Simulation summary

According to r2SCAN, Bi3OsO7 in P2_1, no. 4 has a bulk modulus B_0 of 114 GPa.
At the PET-MAD, harmonic, on a structure that the potential relaxed and DFT didn't level, Au2TaF3 in P2_1/m, no. 11 shows a lowest Γ-point optical phonon frequency from a machine-learned potential (negative if imaginary) of 1 1/cm, an ω_max(Γ) (MLIP, no LO-TO splitting) of 744 1/cm, a lowest cell-doubling zone-boundary phonon frequency (MLIP, imaginary modes shown as negative) of -15 1/cm, a frequency of the most unstable phonon mode with a machine-learned interatomic potential (negative, or 0 if all modes are stable) of -15 1/cm and a MLIP maximum phonon frequency of 744 1/cm.
At the r²SCAN+rVV10 level, titanium(II) telluride in P6_3/mmc, no. 194 shows a magnetic moment of 0.0 μB/atom.
According to r2SCAN, FeCoGe2 in P6/mmm, no. 191 has a theoretical density of 7.70 g cm⁻³, a ΔE vs. competing phases of 86 meV atom⁻¹, an E_coh of 4.32 eV/atom and a DOS(E_F) of 0.45 per eV per atom.
At the r2SCAN level, tricobalt tetraselenide in C2/c, no. 15 shows an elastic shear modulus of 50 GPa and an elastic modulus (E) of 126 GPa.
According to HSE06, SrSiN2 in I-42d, no. 122 has a theoretical bandgap of 4.6 eV. In experiments on SrSiN2 (P21/c), the band gap is 4.2 eV (powder, diffuse reflectance).
At the r²SCAN+rVV10 level, In3BiTe in P2_1/m, no. 11 shows a V/N of 32 Å^3/atom.
According to r2SCAN, TiMn2C in I4/mmm, no. 139 has a maximum atomic magnetic moment μ_max of 2.75 μ_B, a volume magnetization μ_0M of 0.00 T, a modulus of the electron spin polarization P(E_F) of 0.00 % and an E(lowest non-FM order) − E(FM) of -298 meV per magnetic atom.
According to PBEsol+DMFT at 600 K, paramagnetic, CrTiN in P4/nmm, no. 129 (double counting: following, bands: pbesol, kelvin: 600) has an E_g (DMFT, paramagnetic) of 0.0 eV, a ratio of the DMFT effective mass to the band mass of 1.30, a DMFT electronic specific heat coefficient per formula unit of 6.6 mJ/(mol K²), a maximum persistent local magnetic moment along one axis in the paramagnetic state (DMFT) of 0.30 μ_B and a maximum instantaneous local moment along a single axis (DMFT) of 2.02 μ_B.
At the derived from diffusion Monte Carlo on cohesion (with LDA's fixed nodes) and from the RPA on formation and cohesion (on r²SCAN's orbitals) level, sellaite (magnesium difluoride) shows a RPA underestimation of the cohesive energy of 0.20 eV/atom.
According to r2SCAN, the (102) facet of Al2Ge2O7 in P2/m, no. 10 (remark: may be polar) has a γ_surf of 1.3 J/m^2.
According to r2SCAN, FeRuPd2 in I4/mmm, no. 139 has a bulk modulus B_0 of 199 GPa.
At the r²SCAN+rVV10 level, Tl2Sb2Te in R-3m, no. 166 shows a magnetic moment of 0.0 μB/atom.
At the r2SCAN level, the (221) facet of LiMnAl2 in Fm-3m, no. 225 (remark: perhaps lowered by a distortion) shows a γ_surf of 1.3 J/m^2.
According to r2SCAN, InRhTiO5 in P21/c has a V/N of 11 Å^3/atom.
According to r2SCAN, Sc4Mg3Ag3 in P4mm, no. 99 has a magnetic moment of 0.0 μB/atom.